First-principles data

| Compound | Symmetry | Case | experiment | Method | Remark | Result |
|---|---|---|---|---|---|---|
| Pd2YSi2 | I4/mmm | - | band gap 0 eV (a metal, no gap) | r2SCAN | - | calculated bandgap energy 0.00 eV |
| GaP doped with Zn to 1×10¹³ cm⁻³ at a strain of +0.45% | - | - | - | VASP (r2SCAN) | - | EB 54.5 meV; ⟨r²⟩^(1/2) 2.13 nm; carrier freeze-out temperature 60.2 K |
| bismuth sulfochloride | R-3m | - | BiSCl (SbSI type, Pnma): band gap 1.89 eV | r2SCAN+rVV10 | - | calculated Eg (direct) 2.22 eV |
| GaAs with Be impurities at 10^18.03 cm⁻³, grown at 600 °C under conditions corresponding to 0.5 on a scale from anion-poor (0) to anion-rich (1) | - | - | - | Our DFT code (r2SCAN) | an upper limit | log₁₀ of the charge carried by compensating defects in e per cm³ 12 |
| Os2Ce | Fd-3m | (311) surface | - | PBE | - | surface energy 1.99 J/m^2 |
| GaSe with Zn impurities at 10^17.5 cm⁻³, grown at 900 °C under conditions corresponding to 0.55 on a scale from anion-poor (0) to anion-rich (1) | - | - | - | VASP (PBEsol with hybrid band edges) | - | log10 of the solubility limit in cm⁻³ 18.77; chemical potential excess over saturation -0.535 eV |
| molybdenum antimonide | Im-3m | (111) surface | - | r2SCAN | - | E_vac − EF 4.50 eV |
| gallium phosphide | - | - | band gap 2.3 eV (zinc-blende, indirect) | HSE06 | - | calculated bandgap energy 2.28 eV |